Simulation summary

Task: estimate the HSE06 result for SiSn in P-6m2 (at 2 GPa).
Answer: calculated band gap 0.7 eV

Q: What does r²SCAN give for Al2 N5 Sc3 in R-3m, rhombohedral ((0001) plane strained biaxially by +2%)?
A: The energy relative to the unstrained cell is 13.79 meV/atom and the mean in-plane stress, positive in tension is 10.53 GPa.

Q: What does MACE-MPA-0 (machine-learned potential) give for Ca2 O8 Sn1 Ti2 in C2/m, monoclinic?
A: The volume is 13 Å³ per atom.

Q: What does r²SCAN give for Ca1 Cu2 Sn2 in C2/m, monoclinic (-1.5% axial strain in the [001] direction)?
A: The lowest optical phonon at the zone centre (negative if imaginary) is 94.25 cm⁻¹.

Q: What does PBEsol+D3(BJ) give for F1 La1 S1 in R-3m, rhombohedral?
A: The volume is 22 Å³ per atom.
In the lab, F1 La1 S1 (P4/nmm) shows a volume of 19.09 Å³/atom (diffraction).

Q: What does PBEsol give for Pb5 Sn3 in R3m, rhombohedral (remark: without LO-TO splitting)?
A: The highest zone-center phonon is 144 cm⁻¹.

Q: What does mBJ give for Mg1 S1 in Pmmn, orthorhombic?
A: The calculated band gap is 5.0 eV.

Task: estimate the TASK result for monoclinic InSe ([010], [100] shear strain component = +2.25%).
Answer: calculated band gap 1.8 eV
As measured, unstrained InSe (γ, R3m) has a band gap of 1.29 eV.

Task: estimate the PBEsol+DMFT result for Mn1 Si4 in Im-3m, cubic (in the unit cell of MnGe4).
Answer: calculated band gap 0.0 eV

Q: What does r²SCAN+SOC give for As3 Au4 Ca4 P1 in Fmm2, orthorhombic?
A: The formation energy is -1.0 eV per atom.

Q: What does r²SCAN give for Al1 In1 Sc1 Zr1 in I4/mmm, tetragonal?
A: The lattice constant a is 4.374 Å, the lattice constant c is 17.23 Å, the density is 5.601 g/cm³ and the mean distance to the nearest neighbour is 2.995 Å.

Q: What does PBEsol give for In1 Mn3 Ti6 Tl2 in Cmmm, orthorhombic (remark: doubtful: it relaxed to a cell whose proportions differ from the given one's by over 8%)?
A: The formation energy is -0.2 eV per atom.

Task: estimate the RS-DDH result for Br6 Ir1 Li1 Rb2 in P-3m1, trigonal ((11-20) plane strained biaxially by +2.4%, remaining dimensions unchanged).
Answer: calculated smallest direct gap 4.428 eV

Q: What does r²SCAN+D3(BJ) give for Ag1 Au1 S1 in P21/m, monoclinic ((100) plane strained biaxially by -1%)?
A: The lattice constant a is 4.102 Å, the lattice constant b is 5.898 Å, the lattice constant c is 5.688 Å, the density is 8.569 g/cm³, the mean distance to the nearest neighbour is 2.400 Å and the shortest distance from Ag to its first shell of neighbours is 2.509 Å.
Measurements on unstrained Ag1 Au1 S1 (petrovskaite) find a density of 9.44 g/cm³ (X-ray density).

Task: estimate the HSE06 result for MgSc3O in Pmmm.
Answer: volume 19 Å³ per atom

Q: What does r²SCAN give for As2 Cd2 P1 Sb1 Si2 in C2, monoclinic?
A: The mean distance from Si to its 4 nearest neighbours is 2.397 Å.

Task: estimate the r²SCAN result for scheelite-type ScVO4 in I41/a, tetragonal.
Answer: calculated band gap 2.7 eV
As measured, ScVO4 (I41/amd) has an optical gap of 3.49 eV (77 K, lowest band of the luminescence excitation spectrum).

Task: estimate the HSE12s result for SrNiSiGe2 in Fmm2.
Answer: volume 18 Å³ per atom

Q: What does MACE-MPA-0 (machine-learned potential) give for In1 Ir1 S1 in Pmn21, orthorhombic (remark: doubtful: it relaxed to a cell whose proportions differ from the given one's by over 8%)?
A: The shear modulus (Hill average) is 31.81 GPa, the Young's modulus (Hill average) is 86.69 GPa, the Poisson's ratio (Hill average) is 0.363, the longitudinal speed of sound in a polycrystal is 3.874 km/s, the transverse speed of sound in a polycrystal is 1.798 km/s and the elastic Debye temperature is 225.6 K.

Q: What does PBEsol give for Bi1 In1 S4 Zn1 in Imma, orthorhombic?
A: The elastic Debye temperature is 248.8 K.

Task: estimate the LDA result for Mg4IrPdGe2 in P-6m2.
Answer: density of states within about 0.2 eV of the Fermi level 0.171 states/eV per atom

Q: What does v2-sregTM give for As1 B4 N3 in P3m1, trigonal ((0001) plane strained biaxially by +1.2%)?
A: The density of states within about 0.2 eV of the Fermi level is 0.133 states/eV per atom.

Q: What does r²SCAN+rVV10 give for Ge2Bi2Se5 in R3m?
A: The lowest optical phonon at the zone centre (negative if imaginary) is 25.85 cm⁻¹.

Task: estimate the HSE06 result for Ba2 Ca2 Ge1 Se8 Si1 in Pm, monoclinic.
Answer: calculated band gap 2.6 eV

Q: What does PBEsol give for AgGa2SbSe2 in I-4m2?
A: The elastic constant C33 is 76.43 GPa, the elastic constant C44 is 26.37 GPa, the Poisson's ratio (Hill average) is 0.333, the longitudinal speed of sound in a polycrystal is 3.861 km/s, the transverse speed of sound in a polycrystal is 1.933 km/s and the elastic Debye temperature is 218.1 K.

Task: estimate the PBEsol result for Cu1 Ni1 Zr1 in I4mm, tetragonal.
Answer: bulk modulus 155 GPa

Q: What does LDA give for La1 Ni1 Sn1 in P63/mmc, hexagonal?
A: The volume is 22 Å³ per atom.

Task: estimate the MACE-MPA-0 (machine-learned potential) result for Al1 Ni1 Pt2 in P4/mmm, tetragonal.
Answer: volume 14 Å³ per atom

Task: estimate the HSE06 result for Ag1 Ru1 Zn2 in P4/mmm, tetragonal.
Answer: volume 14 Å³ per atom

Task: estimate the HISS result for Cd3 Hg1 S3 Te1 in P3m1, trigonal.
Answer: calculated band gap 0.6 eV

Q: What does PET-OMat-S (machine-learned potential) give for zinc-blende CdSe?
A: The volume is 30 Å³ per atom.
In experiments on CdSe (P63mc), the volume is 28.05 Å³/atom (diffraction).

Task: estimate the AM05 result for Hf1 O4 V1 in I41md, tetragonal (remark: doubtful: it includes the strain energy of another functional's geometry).
Answer: energy of mixing from VO2 and HfO2 in the P42/mnm structure 68.27 meV/atom